At the r2SCAN level, monoclinic Rb2FeAs2O7 (Cc, No. 9) shows a maximum site-projected spin moment of 3.630 Bohr magnetons. At the r2SCAN level, Cd3Cr2O7 (Cmcm) shows a maximum site-projected spin moment of 2.080 Bohr magnetons. According to WC, rhombohedral LiVF3 (R-3, No. 148) (+1% biaxial strain in the (0001) plane) has a maximum site-projected spin moment of 2.296 Bohr magnetons. At the r2SCAN level, Mg3FeNi8O16 (R3m) shows a maximum site-projected spin moment of 3.970 Bohr magnetons. According to r2SCAN, orthorhombic LiMnO2 (Pmmn, No. 59) (+1% biaxial strain in the (010) plane) has a maximum site-projected spin moment of 3.611 Bohr magnetons, an energy difference ΔE with respect to the unstrained lattice of 1.544 meV atom⁻¹ and an average in-plane stress (σxx + σyy)/2 (tensile > 0) of 2.912 GPa. Measurements on LiMnO2 (Pmmn) find an ordered moment of 3.69 μB (for Mn, at 11 K, by neutron diffraction, on a powder). According to HSE06, monoclinic HfTi2RuO8 (Pm, No. 6) has a maximum site-projected spin moment of 1.165 Bohr magnetons. According to PBE+U, monoclinic Ba4Fe6ReO16 (C2, No. 5) has a maximum site-projected spin moment of 4.190 Bohr magnetons. According to PBEsol, orthorhombic KNaFeF4 (Amm2, No. 38) (on the lattice of KNaMnF4) has a maximum site-projected spin moment of 3.470 Bohr magnetons. According to revTPSS, rhombohedral MnSbO3 (R3m, No. 160) (-2% biaxial strain in the (0001) plane) has a maximum site-projected spin moment of 3.643 Bohr magnetons. At the HSE06 level, orthorhombic perovskite LaCrO3 (spins ferromagnetic) shows a maximum site-projected spin moment of 2.450 Bohr magnetons. In experiments on LaCrO3 (orthorhombic perovskite, Pnma), the ordered moment is 2.5 μB (for Cr, neutron diffraction). According to r2SCAN, orthorhombic Mn2SnS4 (Cmmm, No. 65) has a maximum site-projected spin moment of 4.294 Bohr magnetons. According to PBEsol, orthorhombic CdMnZnS3 (Imm2, No. 44) (-0.75% biaxial strain in the (001) plane) has a maximum site-projected spin moment of 3.879 Bohr magnetons, an energy difference ΔE with respect to the unstrained lattice of 0.511 meV atom⁻¹ and an average in-plane stress (σxx + σyy)/2 (tensile > 0) of -0.451 GPa. At the PBE+U level, Li2CoHfF8 (I-4) shows a maximum site-projected spin moment of 2.810 Bohr magnetons. According to HSE06, orthorhombic VNbO4 (Cmmm, No. 65) (-4.5% uniaxial strain along [100]) has a maximum site-projected spin moment of 1.479 Bohr magnetons. At the PBE level, orthorhombic YFe2Al10 (Cmcm, No. 63) shows a maximum site-projected spin moment of 0.000 Bohr magnetons. According to PBE+U, hexagonal Gd3ZrBi5 (P6_3/mcm, No. 193) has a maximum site-projected spin moment of 6.950 Bohr magnetons. According to r2SCAN, orthorhombic CrNbO4 (Cmmm, No. 65) has a maximum site-projected spin moment of 2.839 Bohr magnetons. At the HSE06 level, a sheet of VSe2 (-1% biaxial strain in its plane) shows a maximum site-projected spin moment of 1.289 Bohr magnetons. According to PBE, cubic ErNi4Ag (F-43m, No. 216) has a maximum site-projected spin moment of 2.650 Bohr magnetons. At the PBE level, orthorhombic Mn4PtHg (Pmc2_1, No. 26) shows a maximum site-projected spin moment of 3.500 Bohr magnetons. At the r2SCAN level, tetragonal Cs2MgNiF6 (P4/mmm, No. 123) shows a maximum site-projected spin moment of 1.760 Bohr magnetons. At the r2SCAN level, monoclinic Y2CoCrO6 (P2_1/c, No. 14) shows a maximum site-projected spin moment of 2.810 Bohr magnetons. At the LDA level, rhombohedral NiSnCl6 (R3, No. 146) shows a maximum site-projected spin moment of 1.415 Bohr magnetons, a polycrystalline shear modulus in the Voigt-Reuss-Hill approximation of 14.19 GPa, a VRH Young's modulus of 35.87 GPa, a C11 of 60.47 GPa, a C12 of 21.54 GPa and a C13 of 10.59 GPa. At the r2SCAN level, Ag3Co3MnO8 (R-3m) shows a maximum site-projected spin moment of 2.940 Bohr magnetons.